First-principles data

At the r2SCAN level, CoOTl$_{8}$ (R-3m) shows a maximum local magnetic moment of 2.35 Bohr magnetons, a J$_{s}$ of 0.00 T, a modulus of the electron spin polarization P(E$_{F}$) of 0.0 % and a ferromagnetic stabilization energy relative to the lowest competing magnetic order of -35 meV per magnetic atom. According to r2SCAN+U, FeLiO$_{5}$P (C2/m) has a maximum local magnetic moment of 3.85 Bohr magnetons, a J$_{s}$ of 0.00 T and a ferromagnetic stabilization energy relative to the lowest competing magnetic order of -54 meV per magnetic atom. At the r2SCAN+U level, F$_{3}$LiNi (R-3) shows a maximum local magnetic moment of 1.75 Bohr magnetons, a J$_{s}$ of 0.00 T and a ferromagnetic stabilization energy relative to the lowest competing magnetic order of -24.9 meV per magnetic atom. According to r2SCAN, Mn$_{3}$TiV (P4/nmm) has a maximum local magnetic moment of 3.28 Bohr magnetons, a J$_{s}$ of 0.00 T and a modulus of the electron spin polarization P(E$_{F}$) of 0.0 %. At the r2SCAN+rVV10 level, TcCl$_{4}$ (technetium(IV) chloride) (Fdd2) shows a maximum local magnetic moment of 1.76 Bohr magnetons, a J$_{s}$ of 0.00 T and a ferromagnetic stabilization energy relative to the lowest competing magnetic order of -43 meV per magnetic atom. As measured, SrFeO3 (Pm-3m) has an ordered moment of 2.7 μB (cubic perovskite, for Fe, 77 K, stoichiometric, helical order) and a saturation moment per atom of 0.7 μB (in a saturating field, 4 K, pulsed-field magnetization along [111]). According to r2SCAN, cubic perovskite SrFeO3 (Pm-3m) has a maximum local magnetic moment of 3.18 Bohr magnetons, a J$_{s}$ of 0.81 T and a modulus of the electron spin polarization P(E$_{F}$) of 10 %. According to HSE06, Sm2NiIrO6 (P21/c) (remark: 4f moments left out) has a maximum local magnetic moment of 1.70 Bohr magnetons, a J$_{s}$ of 0.30 T and a ferromagnetic stabilization energy relative to the lowest competing magnetic order of 5 meV per magnetic atom. According to PBE, stannite copper cobalt tin selenide has a maximum local magnetic moment of 1.95 Bohr magnetons, a J$_{s}$ of 0.00 T, a modulus of the electron spin polarization P(E$_{F}$) of 0.0 % and a ferromagnetic stabilization energy relative to the lowest competing magnetic order of -41 meV per magnetic atom.